First-principles data

1. MgCdZn6S8 [P-42m], Bi substituting for Zn (site 1 of 3), 1 in 12: DFT (r2SCAN) calculated largest spacing between adjacent energy levels near the Fermi level 1.774 eV, calculated energy gap between occupied and unoccupied states 0.000 eV
2. tetragonal LaCs$_{3}$I$_{6}$ [P4$_{2}$/m], Cl incorporated on the I sublattice (5-fold site), 1-in-24 replacement: hybrid DFT (HSE06) calculated largest spacing between adjacent energy levels near the Fermi level 4.371 eV, calculated energy gap between occupied and unoccupied states 4.371 eV
3. tetragonal scheelite BiVO4 [I41/a], Ag substituting for V, 1 in 4: TPSSh calculated largest spacing between adjacent energy levels near the Fermi level 1.206 eV, calculated energy gap between occupied and unoccupied states 0.000 eV
4. orthorhombic ordered PbS$_{0.75}$Se$_{0.25}$ [Pmmm]: hybrid DFT (HSE06) calculated largest spacing between adjacent energy levels near the Fermi level 0.727 eV, calculated energy gap between occupied and unoccupied states 0.727 eV
5. monoclinic Sn$_{2}$BaO$_{3}$ [C2], neutral Ba monovacancy (4-fold site), supercell size: 36 atoms: DD-r²SCANH+SOC calculated largest spacing between adjacent energy levels near the Fermi level 2.004 eV
6. Cu2InAlO4 [Pmma]: hybrid DFT (HSE06) calculated largest spacing between adjacent energy levels near the Fermi level 2.375 eV, calculated energy gap between occupied and unoccupied states 2.375 eV
7. PbCl2 [Fm-3m]: rVV10 calculated largest spacing between adjacent energy levels near the Fermi level 3.220 eV, calculated energy gap between occupied and unoccupied states 3.220 eV; vs experiment: PbCl2 (Pnma): band gap = 4.86 eV (probably a direct gap, at an unstated temperature, from optical spectra, on microcrystals embedded in NaCl)
8. cubic Co$_{4}$ZnMgS$_{8}$ [F$\bar{4}$3m], neutral interstitial Cu atom, supercell size: 28 atoms: hybrid DFT (HSE06) calculated largest spacing between adjacent energy levels near the Fermi level 0.849 eV, calculated energy gap between occupied and unoccupied states 0.000 eV